Calculated properties

| formula | space group | theory | result | expt. |
|---|---|---|---|---|
| Ag2BiInS4 | P2/m, #10 | r²SCAN | enthalpy of formation -0.41 eV atom⁻¹ | - |
| strontium nitride chloride | R-3m, #166 | r²SCAN with independent particles and HSE06's gap, where absorption reaches 1 per μm | photon energy at α = 1 × 10⁴ cm⁻¹ 2.94 eV | - |
| potassium tetrabromopalladate(II) | P4/mmm, #123 | r²SCAN | cell volume per atom 34.1 Å³/atom | volume 33.79 Å³/atom (diffraction) |
| bismuth phosphate | I-42m, #121 | HSE06 | calculated lowest direct bandgap 5.06 eV | - |
| ScNbOs2 | Fm-3m, #225 | r²SCAN | net spin moment 0.00 μ_B/atom | - |
| LiZnAlO3 | C2/m | HSE06 | enthalpy of formation -2.33 eV atom⁻¹ | - |
| LuAcCd2 | Fm-3m, #225 | PBE | net spin moment 0.00 μ_B/atom | - |
| YNiSn | P-62m, #189 | r²SCAN, for the best-conducting or the mean polarisation | lowest plasmon energy for the electric field along the most conductive direction or averaged over directions 14.37 eV | - |
| Zr7Zn | Fmm2 | PBEsol | ρ(300 K) 147.0 micro-ohm cm | - |
| 3R-tantalum disulfide | R3m, #160 | r²SCAN | signed spin polarisation of the current (majority +, minority −) 0.0 %; minimum plasma frequency over all directions 0.60 eV; largest plasma energy ħω_p along any direction 3.70 eV; ρλ figure of merit 16.6 10⁻¹⁶ Ω m²; minimum ρλ over the transport axes 11.2 10⁻¹⁶ Ω m²; highest ρλ among the transport axes 365.2 10⁻¹⁶ Ω m² | - |
| Th3Cd2C | Pmmm | r²SCAN | net spin moment 0.00 μ_B/atom | - |
| KCu2GaS3 | Ama2, #40 | r²SCAN | net spin moment 0.00 μ_B/atom | - |